With PBE0@PBE, we obtain for a sheet of SnPt2S2Te3Se (uniaxial Δa/a0 = +2.4% at fixed transverse dimensions, with a the shortest lattice vector) a calculated smallest valence-to-conduction band gap at the same k-point of 2.483 eV. Calculations on nickelous carbonate (NiCO3) (R-3c) (AFM, alternating (10-10) planes) with PBE yield a largest atomic spin magnetic moment of 1.578 μ_B and a relative energy E_rel (FM-initialized state taken as zero) of -19.46 meV per Ni atom. In the lab, NiCO3 (R-3c) shows an ordered moment of 1.9 μB (for Ni, at 4.5 K, by neutron diffraction, on a powder). Calculations on Li2BiAsF12 (P-1) with SevenNet-l3i5 (machine-learned potential) yield a B0 of 16 GPa. With PBE, we obtain for rocksalt zirconium(IV) carbide (Fm-3m) (remark: without LO-TO splitting) a maximum zone-center phonon frequency (no LO-TO splitting) of 417 1/cm. Measurements on it find a zone-centre TO phonon of 13 THz, or 434 cm⁻¹ (zone-centre optical mode, TO and LO not distinguished). With rev-vdW-DF2, we obtain for MoVS4 (P-6m2) (+0.5% biaxial strain in the (0001) plane) an average volume per atom of 17.6 Å3/atom. Calculations on CdHgTe2 (P-6m2) with RPBE yield a mean Fermi speed of 2.736 10⁵ m/s. Calculations on neodymium monosulfide (NdS) (Fm-3m) (biaxial ε∥ = +2%, (001) plane) with PET-OMat-S (machine-learned potential) yield a strain energy of 12.17 meV/atom and an average in-plane normal stress (+ tensile, − compressive) of 3.875 GPa. Calculations on K4ZnP2 (R-3m) (-0.5% biaxial strain in the (0001) plane) with PBEsol (remark: doubtful) yield a low-frequency dielectric constant of 8.4. With PBEsol, we obtain for digold sulfide (Au2S) (Pn-3m) (under 3 GPa) (remark: doubtful) an average volume per atom of 23.6 Å3/atom. Experiment gives Au2S (Pn-3m) at ambient pressure a volume of 21.09 Å³/atom (diffraction). With SCAN, we obtain for PbSnHfNbO6 (F-43m) a density of states N(E) averaged over approximately EF ± 0.2 eV of 0.425 states/eV per atom. Calculations on SiGe (P3m1) (under 1 GPa) with PBE yield a calculated smallest valence-to-conduction band gap at the same k-point of 0.474 eV. With r2SCAN, we obtain for ZnSbPO (P4/nmm) (under 3 GPa) an a-axis lattice constant of 3.805 Å, a unit cell dimension c of 8.590 Å, a crystal density of 6.251 g/cm^3, an avg. NN distance rNN of 2.337 Å and a mean bond length between the P site and its 4 nearest neighbours of 2.428 Å. With SevenNet-l3i5 (machine-learned potential), we obtain for LiCu3 (I4/mmm) an E_form of -0.05 eV per atom. With PBE, we obtain for Pd4GeSi3 (Pm) an average volume per atom of 15.4 Å3/atom. Calculations on AgSbS2 (R3m) with r2SCAN yield a calculated smallest valence-to-conduction band gap at the same k-point of 1.624 eV. In the lab, AgSbS2 (miargyrite, monoclinic, Cc) shows a band gap of 1.72 eV (powder, diffuse reflectance spectroscopy). With MACE-MPA-0 (machine-learned potential), we obtain for La2BiAlO6 (P4/mmm) a lowest optical phonon frequency at Γ (imaginary shown as negative) of -261.4 1/cm. With PET-OMAD-S (machine-learned potential), we obtain for Au3Bi3In2Sn (P3m1) ((0001) biaxial strain, ε∥ = +3%, ε⊥ = 0) a strain energy of 18.42 meV/atom and an average in-plane normal stress (+ tensile, − compressive) of 3.508 GPa. With PBE, we obtain for HfFeH2 (Cmmm) (remark: doubtful) an average volume per atom of 8.6 Å3/atom. With r2SCAN, we obtain for lutetium orthoaluminate (LuAlO3) (R32) (keeping the ScAlO3 lattice) (remark: without LO-TO splitting) a maximum zone-center phonon frequency (no LO-TO splitting) of 792 1/cm. Calculations on CsCuI3 (P6_3/mmc) with PBE yield an E_form of -0.76 eV per atom. With rev-vdW-DF2, we obtain for 1T-HfS2 (P-3m1) an average volume per atom of 21.9 Å3/atom. With PBEsol, we obtain for SnGeO4 (P2_1/c) (biaxial ε∥ = -0.8%, (001) plane) a maximum distance from Ge to its first-shell neighbors of 1.964 Å and a (001) out-of-plane strain of 0.619 %. Calculations on ilmenite NaBiO3 (R-3) with PBEsol yield an average volume per atom of 14.5 Å3/atom. In experiments on it, the volume is 14.31 Å³/atom (diffraction). With HSE06, we obtain for SrPbPBr (Pmm2) a calculated smallest valence-to-conduction band gap at the same k-point of 1.754 eV. With LAK, we obtain for Cd5HgTe6 (P3m1) a harmonic average of the effective mass of holes over crystal directions of 0.203 mₑ. Calculations on Tl2ClI (R-3m) (keeping the K2ClI lattice) with LDA yield an avg. NN distance rNN of 3.165 Å and a mean bond length between the Tl site and its 6 nearest neighbours of 3.231 Å. Calculations on scandium(III) nitride (ScN) (P6_3mc) (keeping the GaN lattice) with PBE yield an avg. NN distance rNN of 1.962 Å and a mean bond length between the Sc site and its 4 nearest neighbours of 1.970 Å. With PBE, we obtain for MgMnOS (Cm) (under uniaxial strain of +1.2% in the [100] direction) an a-axis lattice constant of 6.143 Å, a unit cell dimension b of 3.241 Å, a unit cell dimension c of 6.211 Å, a crystal density of 3.756 g/cm^3, an avg. NN distance rNN of 2.228 Å and a smallest first-neighbour distance of manganese of 2.288 Å. Calculations on SrCaO2 (R-3m) with LDA yield a B0 of 118 GPa. Calculations on TiSiO4 (Cmmm) with r2SCAN yield a harmonic average of the effective mass of holes over crystal directions of 1.779 mₑ. Calculations on CsHgSb (P63/mmc) with SevenNet-l3i5+D3(BJ) (machine-learned potential) yield an average volume per atom of 38.5 Å3/atom. Calculations on Sr2TiSnO6 (P4/mmm) with LDA yield a crystal density of 5.915 g/cm^3, an avg. NN distance rNN of 2.111 Å, an a-axis lattice constant of 5.573 Å, a unit cell dimension c of 3.958 Å and a mean bond length between the Ti site and its 6 nearest neighbours of 1.939 Å.